Q: What does PBEsol give for rhombohedral La2ZnSnO6 (R-3, no. 148)?
A: The theoretical smallest valence-to-conduction band gap at the same k-point is 3.022 eV.

Q: What does PBE give for LaSc2S4Br (P4/mmm)?
A: The theoretical smallest valence-to-conduction band gap at the same k-point is 0.764 eV.

Task: estimate the HSE06 result for cubic perovskite cesium lead fluoride.
Answer: theoretical smallest valence-to-conduction band gap at the same k-point 3.756 eV

Task: estimate the PBEsol result for Al4AsP3 (P-43m).
Answer: theoretical smallest valence-to-conduction band gap at the same k-point 1.149 eV

Task: estimate the PBEsol result for monoclinic ScCu2InO4 (C2/m, no. 12) (+3% equibiaxial strain in (010)).
Answer: theoretical smallest valence-to-conduction band gap at the same k-point 1.047 eV

Q: What does HSE06 give for cubic AgAl5S8 (F-43m, no. 216) (at a pressure of 12 GPa)?
A: The theoretical smallest valence-to-conduction band gap at the same k-point is 2.614 eV.

Task: estimate the HSE06@PBE result for tetragonal Sr3HfZr2O9 (P4/mmm, no. 123) (uniaxially strained by -1% along [001]).
Answer: theoretical smallest valence-to-conduction band gap at the same k-point 5.576 eV

Task: estimate the r2SCAN+rVV10 result for orthorhombic InSc3N4 (Pmn21, no. 31) (constrained to the InGa3N4 lattice).
Answer: theoretical smallest valence-to-conduction band gap at the same k-point 3.581 eV

Task: estimate the HSE06@PBE result for wurtzite CdS (P63mc) (started as wurtzite).
Answer: theoretical smallest valence-to-conduction band gap at the same k-point 2.044 eV
Experimentally, CdS (P63mc) has a band gap of 2.5 eV.

Q: What does GW (G0W0@PBE) give for rock-salt lithium chloride (Fm-3m, no. 225) (+2% biaxial (001) strain at constant perpendicular cell length)?
A: The theoretical smallest valence-to-conduction band gap at the same k-point is 8.882 eV.
In experiments on unstrained LiCl (rock salt, Fm-3m), the band gap is 9.4 eV (mostly low-temperature values).

Task: estimate the HSE06@PBE result for a nanosheet of Pb3GeSe4.
Answer: theoretical smallest valence-to-conduction band gap at the same k-point 1.475 eV

Task: estimate the RPBE result for alpha-quartz silica (P3221, no. 154).
Answer: theoretical smallest valence-to-conduction band gap at the same k-point 5.919 eV
When SiO2 (P42/mnm) is measured, the optical gap is 8.75 eV (single crystal, 290 K, optical absorption threshold).

Task: estimate the HSE06@PBE result for monoclinic SnGe2Si3N8 (C2/m, no. 12).
Answer: theoretical smallest valence-to-conduction band gap at the same k-point 2.490 eV

Q: What does HSE06@PBE give for monoclinic AlB2N3 (Cm, no. 8) ([010], [100] shear strain component = +1.2%)?
A: The theoretical smallest valence-to-conduction band gap at the same k-point is 4.620 eV.

Q: What does HSE06@PBE give for chalcopyrite zinc germanium arsenide (-1% equibiaxial strain in (110))?
A: The theoretical smallest valence-to-conduction band gap at the same k-point is 0.976 eV.
When unstrained ZnGeAs2 (chalcopyrite, I-42d) is measured, the band gap is 1.15 eV (at Γ).

Q: What does PBE+rVV10L give for tetragonal ScAlO3 (scandium aluminate) (I4/mcm, no. 140) (at a pressure of 6 GPa)?
A: The theoretical smallest valence-to-conduction band gap at the same k-point is 2.729 eV.